formula & symmetry & case & measured & method & remark & result \\
\hline
In$_2$GaSb$_3$ (0 1 0) & Imm2, no. 44 & t$_{film}$ = 6.8 Å & - & PBE+D3 & - & VBM depth below vacuum 4.43 eV \\
GeSi$_2$C$_2$Sn & Cm, no. 8 & - & - & DFT-PBEsol & - & V/N 15.1 A^3/atom \\
InGa$_2$As$_2$Sb & P3m1, no. 156 & - & - & DFT-PBEsol & - & V/N 27.1 A^3/atom \\
CaCd2As2 & P-3m1 & - & a = 4.391, c = 7.184 Å, density 5.74 g/cm³ (CaAl2Si2 type, X-ray density, X-ray diffraction) & DFT-PBE & - & cell length a 4.454 Å; c-axis lattice parameter 7.228 Å; mass density 5.545 g/cm^3; mean nearest-neighbour (NN) spacing 2.809 Å; shortest nearest-neighbor distance 2.741 Å \\
molybdenum disulfide (MoS$_2$) & - & Br substituting for S in a sheet, 1-in-24 replacement & - & WC & doubtful & workfunction 4.42 eV \\
B2 ruthenium monosilicide (1 1 0) & - & t$_{film}$ = 10.2 Å & - & optB88-vdW & - & workfunction 5.31 eV \\
Ga$_2$TeSe & R3m, no. 160 & P substituting for Se, 1 in every 7, with -1.2% equibiaxial strain parallel to (0001) in the ordered crystal's frame & - & rev-vdW-DF2 & - & substitution energy E$_{sub}$ 1.16 eV \\
Ti$_3$CrCN$_3$ & Cm, no. 8 & - & - & PET-OMat-S (machine-learned potential) & - & incompressibility 255 GPa \\
9R lithium & R$\bar{3}$m, no. 166 & neutral interstitial Li, calculated in a cell of 48 atoms & - & DFT (LDA) & - & density of states within about 0.4 eV of the Fermi energy 0.452 states/eV per atom \\
HfTiSn2S8 & C2/m & - & - & DFT-PBEsol & doubtful: the gap is so narrow that the bands may be crossed or inverted & calculated E$_g$ 0.09 eV \\
Sn$_2$TeS$_2$Se & Cm, no. 8 & sheet, 2 layers thick & - & PBE+D3(BJ) & doubtful & workfunction 5.45 eV \\
GeSb$_2$SeTe$_3$ & R3m, no. 160 & sheet, 2 layers thick & - & rev-vdW-DF2 & doubtful: the gap is so narrow that the bands may be crossed or inverted & calculated smallest direct gap 0.089 eV \\
lutetium fluoride (LuF$_3$) & P$\bar{3}$c1, no. 165 & neutral vacancy on the F sublattice (next to 6 F and 3 Lu), supercell of 24 atoms, under fluorine-rich conditions & - & revPBE+D3(BJ) & doubtful: it includes the strain energy of another functional's geometry & ΔE$_f$ 6.27 eV \\
Ge$_3$Si$_3$N$_8$ & P$\bar{6}$, no. 174 & - & - & PBEsol+D3 & - & calculated maximum gap around the Fermi energy 3.069 eV; calculated E$_{LUMO}$ − E$_{HOMO}$ 3.069 eV \\
Mg$_4$SSe$_3$ & Pm, no. 6 & As substituting for S, 1-in-4 replacement & - & DFT-PBEsol & - & cell length a 6.649 Å; unit-cell edge length b 4.210 Å; c-axis lattice parameter 7.282 Å; average nearest-neighbor distance at the 4-coordinate dopant site 2.608 Å; change in cell volume per atom 1.156 % \\
TiRuNiGa (1 1 0) & P4mm, no. 99 & t$_{film}$ = 6.5 Å & - & PW91 & - & workfunction 4.37 eV \\